{"formula": "Cr3Fe3Ni2C2", "sg": "P-4m2", "case": "-1.6% uniaxial strain along [110]", "xc": "DFT-PBEsol", "remark": "doubtful", "volume [Å3/atom]": 10.3}
{"formula": "cubic Ba2BiTaO6", "sg": "Fm-3m", "xc": "DFT-PBE", "ρ [g cm⁻³]": 7.761, "average nearest-neighbor distance [Å]": 2.245, "a [Å]": 8.666, "Ba-site bond length averaged over the 12 nearest neighbours [Å]": 3.069}
{"formula": "CsPbI3", "sg": "P4/mbm", "case": "on the lattice of CsSnI3", "xc": "DFT-r2SCAN", "average nearest-neighbor distance [Å]": 3.314, "Pb-site bond length averaged over the 6 nearest neighbours [Å]": 3.169}
{"formula": "Cu2CoSiS4", "sg": "I-42m", "xc": "MACE-MPA-0 (machine-learned potential)", "volume [Å3/atom]": 17.7, "observed": "volume 17.87 Å³/atom (diffraction)"}
{"formula": "monoclinic Hf4CN3", "sg": "#12", "case": "started as C2/m (form 2)", "xc": "DFT-r2SCAN", "volume [Å3/atom]": 11.7}
{"formula": "trigonal In4TeSe2S", "sg": "#156", "xc": "PET-OMat-S+D3(BJ) (machine-learned potential)", "Hill-averaged shear modulus GH [GPa]": 13.04, "E_VRH [GPa]": 33.86, "elastic tensor component C11 [GPa]": 59.23, "elastic tensor component C12 [GPa]": 22.00, "elastic tensor component C13 [GPa]": 14.40, "elastic tensor component C33 [GPa]": 39.04}
{"formula": "rhombohedral W2Pb3O9", "sg": "#167", "xc": "HSE06@PBE", "calculated smallest valence-to-conduction band gap at the same k-point [eV]": 4.387}
{"formula": "cubic KCsTeCl6", "sg": "#216", "xc": "HSE06@PBE", "calculated band-gap energy [eV]": 3.47}
{"formula": "HfS2", "case": "ultrathin sheet", "xc": "DFT-HSE06", "valence band maximum below the vacuum level [eV]": 7.01}
{"formula": "monoclinic Pb3SnSe3Te", "sg": "#6", "xc": "HSE06@PBE", "remark": "doubtful: the step to a band edge, which was taken from another method's bands, may not hold here", "calculated band-gap energy [eV]": 0.45}
{"formula": "rutile-type SiO2", "xc": "DFT-PBE", "calculated band-gap energy [eV]": 5.40, "observed": "optical gap 8.75 eV (single crystal, 290 K, optical absorption threshold)"}
{"formula": "orthorhombic GeSi3C3Sn", "sg": "#25", "xc": "DFT (LDA)", "calculated band-gap energy [eV]": 0.00}
{"formula": "tetragonal SnMgO2", "sg": "#99", "case": "at 2 GPa", "xc": "PBE+D3(BJ)", "calculated band-gap energy [eV]": 1.12}
{"formula": "Ta4WN5", "sg": "P-6m2", "xc": "TPSS", "mean density of states in a window of roughly ±0.2 eV centred on EF [states/eV per atom]": 0.248}
{"formula": "wurtzite InN", "case": "+1% biaxial strain in the (0001) plane", "xc": "DFT-r2SCAN", "volume [Å3/atom]": 15.8, "observed": "unstrained InN (P63mc): volume 15.39 Å³/atom (diffraction)"}
{"formula": "trigonal ordered Cd0.25Zn0.75O", "sg": "#156", "xc": "PET-OMAD-S+D3(BJ) (machine-learned potential)", "volume [Å3/atom]": 12.5}
{"formula": "cubic TiSrO3", "sg": "#221", "case": "on the lattice of SrMnO3", "xc": "DFT-PBEsol", "Hill-averaged shear modulus GH [GPa]": 151.6, "E_VRH [GPa]": 384.5, "elastic tensor component C11 [GPa]": 521.7, "elastic tensor component C12 [GPa]": 153.3, "elastic tensor component C44 [GPa]": 133.1, "isotropic Poisson ratio (VRH)": 0.268, "observed": "TiSrO3 (perovskite, Pm-3m): shear modulus 117 GPa (isotropic aggregate value); unstrained TiSrO3 (Pm-3m): Young's modulus 285 GPa, Poisson's ratio 0.23; unstrained TiSrO3 (cubic perovskite, Pm-3m): C11 322 GPa (resonant ultrasound spectroscopy); unstrained TiSrO3 (cubic, Pm-3m): C12 103 GPa (single crystal, 298 K, adiabatic), C44 127 GPa"}
{"formula": "simple cubic Bi", "sg": "Pm-3m", "xc": "DFT-r2SCAN", "bulk modulus B [GPa]": 52, "observed": "Bi (R-3m): bulk modulus 31.3 GPa (293 K)"}
{"formula": "gamma-In2S3", "sg": "P-3m1", "case": "-2% biaxial strain in the (0001) plane", "xc": "PBE+D3(BJ)", "a [Å]": 3.732, "c lattice constant [Å]": 9.098, "ρ [g cm⁻³]": 4.931, "average nearest-neighbor distance [Å]": 2.563, "minimum distance from S to its nearest neighbors [Å]": 2.503, "maximum first-shell bond length around sulfur [Å]": 2.803, "observed": "unstrained In2S3 (P-3m1): a = 3.8, c = 9.04 Å; unstrained In2S3 (γ, layered, P-3m1): density 4.75 g/cm³ (stabilised with As)"}
{"formula": "chalcopyrite AlCuTe2", "case": "+2.4% uniaxial strain along [110]", "xc": "DFT-PBEsol", "energy relative to the unstrained structure [meV per atom]": 3.093, "uniaxial stress (tension positive) [GPa]": 1.522}
{"formula": "MoSeTe", "sg": "R3m", "case": "+2% biaxial strain in the (0001) plane", "xc": "GW (G0W0@PBE)", "calculated band-gap energy [eV]": 0.73}
{"formula": "ordered In2S0.5Se2.5", "case": "ultrathin sheet", "xc": "DFT-PBEsol", "remark": "doubtful", "hole effective mass mh* harmonically averaged over directions [m₀]": 0.337}
{"formula": "trigonal NiMnCs2I6", "sg": "#164", "xc": "PET-OMat-S (machine-learned potential)", "formation energy [eV per atom]": -0.93}
{"formula": "Pb2WReO6", "sg": "Fm-3m", "xc": "DFT-PBEsol", "mean density of states in a window of roughly ±0.2 eV centred on EF [states/eV per atom]": 0.445, "spin polarization near EF [%]": -4.74, "maximum local spin moment [μ_B]": 0.304}
{"formula": "trigonal ZnSiN2", "sg": "#156", "case": "+2.25% biaxial strain in the (0001) plane", "xc": "PBE+D3", "energy relative to the unstrained structure [meV per atom]": 11.74, "mean in-plane normal stress in the tension-positive convention [GPa]": 8.077}
{"formula": "Bi2Te3", "case": "ultrathin sheet", "xc": "PBE+D3", "conduction band minimum below the vacuum level [eV]": 4.36}
{"formula": "BaSr2O3", "sg": "P-3m1", "xc": "RPBE", "remark": "without LO-TO splitting", "top zone-centre optical mode [1/cm]": 409}
{"formula": "orthorhombic SnSi5", "sg": "#44", "xc": "DFT-PBE", "calculated band-gap energy [eV]": 0.32}
{"formula": "Fe4PtNi3", "sg": "C2/m", "case": "+1% biaxial strain in the (001) plane", "xc": "DFT-PBE", "mean density of states in a window of roughly ±0.2 eV centred on EF [states/eV per atom]": 0.648, "spin polarization near EF [%]": -48.17, "maximum local spin moment [μ_B]": 2.745, "energy relative to the unstrained structure [meV per atom]": 1.873, "mean in-plane normal stress in the tension-positive convention [GPa]": 2.545}
{"formula": "TaMo3S8", "sg": "P-6m2", "xc": "GFN1-xTB (tight binding)", "volume [Å3/atom]": 17.6}
{"formula": "BeCdHgSe3", "sg": "P3m1", "xc": "DFT-PBEsol", "formation energy [eV per atom]": -0.42}
{"formula": "Ga2TeSe", "case": "sheet", "xc": "DFT-PBE", "lowest Γ-point phonon frequency excluding acoustic modes (imaginary reported as negative) [1/cm]": 50.07}